Simulation summary

compound & symmetry & case & theory & remark & result & measured \\
\hline
orthorhombic Pb$_2$OClF (010) with a rock-salt LiF (100) overlayer & - & - & r2SCAN+rVV10 & - & interfacial work of separation 0.197 J/m^2; shortest interatomic distance across the interface 2.51 angstrom; interface dipole potential step ΔV -0.544 eV & - \\
trigonal BaZnO$_2$ (10$\bar{1}$2) with a cubic CsF (100) overlayer, fit 2 & - & - & r2SCAN+rVV10 & - & interfacial work of separation 0.490 J/m^2; shortest interatomic distance across the interface 2.61 angstrom; interface dipole potential step ΔV -0.878 eV & - \\
P63/mmc Ta2GaC(0001) on Fm-3m SrO(100) & - & - & r2SCAN+rVV10 with HSE06 band edges & this method failed a lab check: a barrier's change between two metals on one substrate & n-type SBH 0.506 eV; p-type SBH 4.27 eV & - \\
ZrSi$_2$N$_4$ & #164 & - & r2SCAN meta-GGA & - & volume per atom 11.3 A^3/atom & - \\
Mg$_4$Zn$_4$TeS$_7$ & #115 & - & r2SCAN meta-GGA & - & volume per atom 22.2 A^3/atom & - \\
orthorhombic MgSiN$_2$ (010) with a fluorite CaF$_2$ (110) overlayer & - & - & r2SCAN+rVV10 & - & interfacial work of separation 0.918 J/m^2; shortest interatomic distance across the interface 1.73 angstrom; interface dipole potential step ΔV -1.22 eV & - \\
bilayer Al$_2$Si$_2$O$_5$(OH)$_4$ (space group 1) & - & - & r2SCAN+rVV10 & this method failed a lab check: normal stiffness & normal stiffness K$_n$ 96.5 GPa/nm & - \\
Ti$_2$TaGeC$_2$ & #194 & - & r2SCAN meta-GGA & - & volume per atom 12.6 A^3/atom & - \\
BaSr$_2$Cu$_2$Sc$_2$O$_5$S$_2$ & #139 & - & r2SCAN meta-GGA & - & enthalpy of formation -2.68 eV atom⁻¹ & - \\
CaZrO3 & R-3 & start: r²SCAN & GW (G0W0 from r2SCAN) & - & calculated band gap 7.35 eV & - \\
MnFeB$_2$ & #109 & - & r2SCAN meta-GGA & the magnetic order is undecided & maximum local magnetic moment 2.35 Bohr magnetons; μ_0M_s 1.47 T; abs((N_↑ − N_↓)/(N_↑ + N_↓)) at E$_F$ 15 %; magnetic energy difference ΔE = E$_{other}$ − E$_{FM}$ (lowest-energy other order) 4 meV per magnetic atom & MnFeB2 (alloy, Pnma): saturation moment per atom = 0.6816 μB (magnetometry) \\
TiAl on ZnS(001) & - & - & r2SCAN with HSE06 band edges & this method failed a lab check: a barrier's change between two contacts on one III–V crystal; this method failed a lab check: a barrier's change between two nitrides or other such compounds on Si or Ge & n-type SBH 0.916 eV; p-type SBH 2.44 eV & - \\
amorphous Si$_2$Ta$_2$O$_9$/4H-SiC insulator-semiconductor interface & - & - & r2SCAN meta-GGA & a learned potential made the glass & density of the insulating layer 4.57 g/cc; optical dielectric constant of the insulator 2.94 & - \\
trigonal CaZn$_2$As$_2$ (0001) with an orthorhombic Zr$_2$Se (010) overlayer & - & - & r2SCAN+rVV10 & - & shortest interatomic distance across the interface 2.60 angstrom; interface dipole potential step ΔV -0.0340 eV & - \\
orthorhombic Na$_3$AgO$_2$ (110) with a rock-salt LiI (100) overlayer & - & - & r2SCAN+rVV10 & - & interfacial work of separation 0.784 J/m^2; shortest interatomic distance across the interface 1.72 angstrom; interface dipole potential step ΔV 1.40 eV & - \\
rhombohedral NiCl$_2$ (0001) with a cubic SrZrO$_3$ (100) overlayer & - & - & r2SCAN+rVV10 & - & interfacial work of separation 0.385 J/m^2; shortest interatomic distance across the interface 2.97 angstrom; interface dipole potential step ΔV 0.0286 eV & - \\
amorphous ZrO$_2$ with a Hf$_3$Y overlayer & - & - & r2SCAN meta-GGA & a learned potential made the glass; this method failed a lab check: effective work function on HfO₂ & effective gate work function φ$_m$,eff 3.61 eV & - \\
amorphous Ta2O5 on 4H-SiC & - & - & dielectric-dependent PBE0 & a learned potential made the glass & calculated energy gap of the insulator 5.68 eV & - \\
monoclinic Sc$_2$Si$_2$O$_7$ (010) with a cubic TaN (100) overlayer & - & - & r2SCAN+rVV10 & - & shortest interatomic distance across the interface 2.11 angstrom; interface dipole potential step ΔV 0.477 eV & - \\
trigonal Pd$_3$P$_2$S$_8$ (0001) contacted by cubic PrB$_6$ (111) & - & - & r2SCAN+rVV10 with HSE06 band edges & this method failed a lab check: a barrier's change between two metals on one substrate; 4f levels left out & n-type SBH 0.378 eV; p-type SBH 2.15 eV & - \\
cubic SrS (100) with a tetragonal Sn (100) overlayer & - & - & r2SCAN+rVV10 & this method failed a lab check: work of separation & interfacial work of separation 0.503 J/m^2 & - \\
Pnma MoO3(100) on Cmc21 Rb2S3(010) & - & - & r2SCAN+rVV10 & - & interfacial work of separation 0.718 J/m^2; shortest interatomic distance across the interface 2.91 angstrom; interface dipole potential step ΔV 4.08 eV & - \\
Ta$_6$Pt$_8$Be$_{15}$ & #225 & - & r2SCAN meta-GGA & - & shear modulus 129 GPa; Young's modulus (Y) 323 GPa & - \\
β-Mo$_2$N (001) with a tetragonal SrNb$_4$O$_6$ (001) overlayer & - & - & r2SCAN+rVV10 & - & interfacial work of separation 3.01 J/m^2; shortest interatomic distance across the interface 2.10 angstrom; ΔΦ (film relative to the substrate) -0.565 eV & - \\
orthorhombic CaSc$_2$O$_4$ (100) with a trigonal MgO$_2$H$_2$ (0001) overlayer & - & - & r2SCAN+rVV10 with HSE06 band edges & - & band offset VBM(film) − VBM(substrate) -1.14 eV; band offset CBM(film) − CBM(substrate) 0.212 eV & - \\
rhombohedral Ge$_4$As$_2$Te$_7$ (0001) with a rhombohedral Ga$_2$O$_3$ (0001) overlayer & - & - & r2SCAN+rVV10 & - & interfacial work of separation 0.561 J/m^2; shortest interatomic distance across the interface 2.86 angstrom; interface dipole potential step ΔV 1.06 eV & - \\
rhombohedral YOF (01$\bar{1}$2) with a scheelite-type SrZnF$_4$ (112) overlayer & - & - & r2SCAN+rVV10 & - & interfacial work of separation 1.50 J/m^2; shortest interatomic distance across the interface 1.93 angstrom; interface dipole potential step ΔV 0.421 eV & - \\
MgWO$_4$ (010)/Mo (110) interface & - & - & r2SCAN+rVV10 with HSE06 band edges & - & n-type SBH 0.514 eV & - \\
zeta-Ta$_4$C$_3$ & #166 & - & r2SCAN meta-GGA & - & shear modulus 189 GPa; Young's modulus (Y) 469 GPa & - \\
P63/mmc AuSn(10-11) on P-3m1 MgI2(0001) & - & - & r2SCAN+rVV10 & this method failed a lab check: work of separation & interfacial work of separation 0.304 J/m^2 & - \\
cubic NaCl (100) with an orthorhombic Pd$_3$Te$_2$ (010) overlayer & - & - & r2SCAN+rVV10 & - & shortest interatomic distance across the interface 2.77 angstrom; interface dipole potential step ΔV 1.17 eV & - \\
β-In$_{0.25}$Ga$_{1.75}$O$_3$/β-Al$_{1.25}$In$_{0.5}$Ga$_{0.25}$O$_3$ heterostructure, strained to β-Al$_{0.25}$In$_{0.25}$Ga$_{1.5}$O$_3$ (010) & - & - & a dielectric-dependent hybrid + SOC & - & band offset CBM(second layer) − CBM(first layer) 0.643 eV; calculated E$_g$(first layer) 4.79 eV; calculated E$_g$(second layer) 5.53 eV & - \\